First-principles data

W2S3Se [Cm] | PBE+D3(BJ) | mean atomic volume: 18.0 Å³ per atom
dolomite-type SrB2SnO6 [R-3] | PET-MAD-S 1.6 (machine-learned potential) | mean atomic volume: 11.9 Å³ per atom; vs lab value: volume 11.82 Å³/atom (diffraction)
Al₆P₅As [P3m1] | PBEsol | mean atomic volume: 20.9 Å³ per atom
Ga₄As₃P [P4̄3m] | SevenNet-l3i5 (machine-learned potential) | mean atomic volume: 22.9 Å³ per atom
LaZn₂AlAs [P4/nmm] | PBE | mean atomic volume: 20.7 Å³ per atom
LaBiFe2O6 [R3] | PET-OMat-S+D3(BJ) (machine-learned potential) | mean atomic volume: 12.4 Å³ per atom
C15 HfV2 [Fd-3m], +1% biaxial strain in the (001) plane | PBEsol | mean atomic volume: 15.7 Å³ per atom; vs lab value: unstrained HfV2 (Fd-3m): volume 16.80 Å³/atom (diffraction)
WAl₄ [I4/m], biaxially strained by -1.2% in the (100) plane | PBE (remark: doubtful: the cells may differ in a second way, such as a distortion that only some of them made, so their differences needn't come from the stated change) | mean atomic volume: 15.4 Å³ per atom
γ-TiAl [P4/mmm], -2.4% biaxial strain in the (100) plane | PBE | mean atomic volume: 15.8 Å³ per atom
Mg₂SnSiN₄ [I4̄], -0.8% strain applied along the [001] axis | LDA | mean atomic volume: 11.9 Å³ per atom
Ge13Si [R3m], -3% biaxial strain in the (10-10) plane | PBEsol | mean atomic volume: 21.6 Å³ per atom
Na₂LiS₃ [Amm2], at 1.5 gigapascals | PBE | mean atomic volume: 20.1 Å³ per atom